Computed values

BaMg31P32Ru32 (Cm), no spin
functional: r2SCAN
average volume per atom: 14.8 Å^3/atom

Cu5SbY12 (Immm)
functional: PBEsol
average volume per atom: 24.8 Å^3/atom

Y3GeO7 (C2221)
functional: r2SCAN
average volume per atom: 12.6 Å^3/atom

Na2O3S (P-3)
functional: HSE06
average volume per atom: 13.3 Å^3/atom
measured: volume 13.10 Å³/atom (diffraction)

Ba3NSn (P4/mmm)
functional: r2SCAN
average volume per atom: 34.0 Å^3/atom

IrZr2 (Pnma)
functional: r2SCAN
average volume per atom: 20.5 Å^3/atom

Al3C4Hf2 (P63/mmc)
functional: PBEsol
average volume per atom: 11.6 Å^3/atom

MnPd4 (I4/m)
functional: r2SCAN
average volume per atom: 14.9 Å^3/atom

Al3LaNi2 (Cmcm)
functional: r2SCAN
average volume per atom: 16.8 Å^3/atom
measured: volume 17.06 Å³/atom (diffraction)

N2ScTi2 (P-3m1)
functional: r2SCAN+rVV10
average volume per atom: 12.0 Å^3/atom

GaLiMg2Te4 (I-42m)
functional: r2SCAN+rVV10
average volume per atom: 31.6 Å^3/atom

BiBr5Ca4 (C2/m)
functional: r2SCAN+rVV10
average volume per atom: 33.0 Å^3/atom

PtGe15Te8Se8 (P1)
functional: r2SCANh
average volume per atom: 25.8 Å^3/atom

HgOSc3 (Pm-3m)
functional: r2SCAN
average volume per atom: 17.0 Å^3/atom

C3Mo2Zr2 (C2/m)
functional: PBEsol
average volume per atom: 12.8 Å^3/atom

Ge3RhV12 (Fm-3)
functional: r2SCAN
average volume per atom: 13.3 Å^3/atom

LaNiSn2 (Cmcm)
functional: r2SCAN
average volume per atom: 23.6 Å^3/atom

MgMo2O10P2 (P1)
functional: r2SCAN+U
average volume per atom: 12.5 Å^3/atom

Hf3N2Sn (P63/mmc)
functional: r2SCAN
average volume per atom: 14.8 Å^3/atom

AlSSi (R-3m)
functional: r2SCAN+rVV10
average volume per atom: 21.4 Å^3/atom

CuIr31 (Pm-3m), no spin
functional: r2SCAN
average volume per atom: 14.1 Å^3/atom

CdTe5Zn4 (I-4)
functional: r2SCANh
average volume per atom: 29.7 Å^3/atom

cubic CsSnBr3 (Pm-3m)
functional: r2SCAN+rVV10
average volume per atom: 38.5 Å^3/atom

β-NbPt3
functional: r2SCAN
average volume per atom: 15.7 Å^3/atom
measured: volume 15.35 Å³/atom (diffraction)

NH4PbBr3 (Pnma)
functional: r2SCAN+rVV10
average volume per atom: 19.0 Å^3/atom

Si4TaZr5 (P4/m)
functional: r2SCAN
average volume per atom: 18.2 Å^3/atom

CoGe4Y2 (Amm2)
functional: r2SCAN
average volume per atom: 19.2 Å^3/atom

spinel Co2NiS4
functional: r2SCAN+rVV10
average volume per atom: 14.2 Å^3/atom

AuLaSi3Sr (Fmmm)
functional: r2SCAN
average volume per atom: 22.9 Å^3/atom

Sc2Ag2Zn15 (R-3m)
functional: r2SCAN
average volume per atom: 15.3 Å^3/atom

quartz (O2Si) (P3221)
functional: r2SCAN+U
average volume per atom: 12.6 Å^3/atom
measured: volume 12.58 Å³/atom (298 K, diffraction)

Li3Sb (Fm-3m), no spin
functional: r2SCAN+rVV10
average volume per atom: 17.4 Å^3/atom
measured: Li3Sb (Fm-3m): volume 17.75 Å³/atom (diffraction)